First-principles data

cesium hexafluoroaurate [R-3m], (0001) plane strained biaxially by -1% / PET-MAD-S 1.6 (machine-learned potential) (remark: without LO-TO splitting) / top zone-centre optical mode: 617 1/cm [expt.: unstrained CsAuF6 (R-3): highest zone-centre phonon 640 cm⁻¹ (powder, infrared absorption)]
marcasite iron(II) disulfide, (001) plane strained biaxially by -0.75% / DFT-PBEsol (remark: without LO-TO splitting) / top zone-centre optical mode: 491 1/cm [expt.: unstrained FeS2 (Pnnm): highest zone-centre phonon 455 cm⁻¹ (Raman scattering)]
MgCaY2Cs2Se6 [Amm2] / DFT-PBEsol (remark: without LO-TO splitting) / top zone-centre optical mode: 327 1/cm
Ca6ZrSe8 [Fm-3m], at 2 GPa / DFT-PBEsol (remark: without LO-TO splitting) / top zone-centre optical mode: 273 1/cm
Al2At3 [I41/amd], with the lattice vectors of Tl2At3 / DFT (LDA) (remark: without LO-TO splitting) / top zone-centre optical mode: 119 1/cm
magnesium lead tin sulfide Mg2Pb2SnS5 [R3m], at 4 GPa / PET-MAD-S 1.6 (machine-learned potential) (remark: without LO-TO splitting) / top zone-centre optical mode: 340 1/cm
cobalt aluminum germanide CoAlGe [P4/nmm], (110) plane strained biaxially by +1% / PET-OMat-S (machine-learned potential) (remark: without LO-TO splitting) / top zone-centre optical mode: 332 1/cm
NaPS [P21/m] / DFT-PBEsol (remark: without LO-TO splitting) / top zone-centre optical mode: 539 1/cm
Ta2CuAl intermetallic [I4/mmm] / DFT-PBEsol (remark: without LO-TO splitting) / top zone-centre optical mode: 365 1/cm
Al3PAs2 [I4/mmm] / MACE-MPA-0 (machine-learned potential) (remark: without LO-TO splitting) / top zone-centre optical mode: 264 1/cm
zirconium tin platinum sulfide ZrSnPtS6 [P3m1] / r2SCAN+D3(BJ) (remark: without LO-TO splitting) / top zone-centre optical mode: 368 1/cm
ZrGe3S2Se6 [Pm] / r2SCAN+D3(BJ) (remark: without LO-TO splitting) / top zone-centre optical mode: 335 1/cm
indium gallium aluminum antimonide InGaAl3Sb5 [Imm2] / DFT (LDA) (remark: without LO-TO splitting) / top zone-centre optical mode: 337 1/cm
gallium arsenide, +3.6% uniaxial deformation along [111], cell otherwise fixed / DFT-PBEsol (remark: without LO-TO splitting) / top zone-centre optical mode: 255 1/cm [expt.: unstrained GaAs (F-43m): highest zone-centre phonon 269.1 cm⁻¹ (polycrystal, 295 K, micro-Raman)]
ε-indium monoselenide, +2.4% uniaxial deformation along [0001], cell otherwise fixed / PET-OMAD-S+D3(BJ) (machine-learned potential) (remark: without LO-TO splitting) / top zone-centre optical mode: 228 1/cm [expt.: unstrained InSe (P-6m2): highest zone-centre phonon 226 cm⁻¹ (Raman scattering)]
HfRhBi [F-43m], on the lattice of HfRhSb / DFT-PBEsol (remark: without LO-TO splitting) / top zone-centre optical mode: 210 1/cm
zinc-blende silicon carbide, +1% equibiaxial strain in (111), other strain components zero / GFN1-xTB (tight binding) (remark: without LO-TO splitting) / top zone-centre optical mode: 674 1/cm [expt.: unstrained SiC (3C (zinc blende), F-43m): highest zone-centre phonon 797.5 cm⁻¹ (292 K, FTIR reflectance)]
beryllium cadmium zinc sulfide Be3CdZn3S7 [R3m] / DFT-r2SCAN (remark: without LO-TO splitting) / top zone-centre optical mode: 640 1/cm
Ba2IrO4 [I4/mmm], -0.5% biaxial strain in the (110) plane / DFT-r2SCAN (remark: without LO-TO splitting) / top zone-centre optical mode: 556 1/cm
Au3Ga3S3Te2Se [P31m] / r2SCAN+D3(BJ) (remark: without LO-TO splitting) / top zone-centre optical mode: 316 1/cm
CoZn5 intermetallic [R32] / DFT-r2SCAN (remark: without LO-TO splitting) / top zone-centre optical mode: 239 1/cm
MgTiIrRh intermetallic [F-43m] / HISS (remark: without LO-TO splitting) / top zone-centre optical mode: 359 1/cm
IrRhPt4Al6 intermetallic [I4/mmm] / DFT-r2SCAN (remark: without LO-TO splitting) / top zone-centre optical mode: 367 1/cm
VWS3Te [P3m1] / rVV10 (remark: without LO-TO splitting) / top zone-centre optical mode: 385 1/cm
Co2HfGa intermetallic [P4/mmm], (001) plane strained biaxially by +3% / DFT-HSE06 (remark: doubtful: the cells may be in different spin or electronic states, so their differences needn't come from the stated change; without LO-TO splitting) / top zone-centre optical mode: 245 1/cm
CaMg2La intermetallic [Fm-3m] / PET-OMAD-S (machine-learned potential) (remark: without LO-TO splitting) / top zone-centre optical mode: 201 1/cm
ZrAgGa2 intermetallic [P4/mmm], +3% equibiaxial strain in (001), other strain components zero / DFT-HSE06 (remark: without LO-TO splitting) / top zone-centre optical mode: 197 1/cm
BeCd4S5 [I-4], at 2 GPa / DFT-r2SCAN (remark: without LO-TO splitting) / top zone-centre optical mode: 508 1/cm
BaZnO2 [P3121], -1% uniaxial strain along [1-100] / DFT-HSE06 (remark: without LO-TO splitting) / top zone-centre optical mode: 633 1/cm
Ba2Ga [I4/mmm] / DFT (LDA) (remark: without LO-TO splitting) / top zone-centre optical mode: 110 1/cm
magnesium lanthanum titanium oxide MgLa2TiO6 [C2/m] / DFT-PBEsol (remark: without LO-TO splitting) / top zone-centre optical mode: 715 1/cm [expt.: MgLa2TiO6 (P21/c): highest zone-centre phonon 722.2 cm⁻¹ (powder, Raman)]
Ruddlesden-Popper Ba2ZrO4 [I4/mmm], at 6 GPa / DFT-PBEsol (remark: without LO-TO splitting) / top zone-centre optical mode: 572 1/cm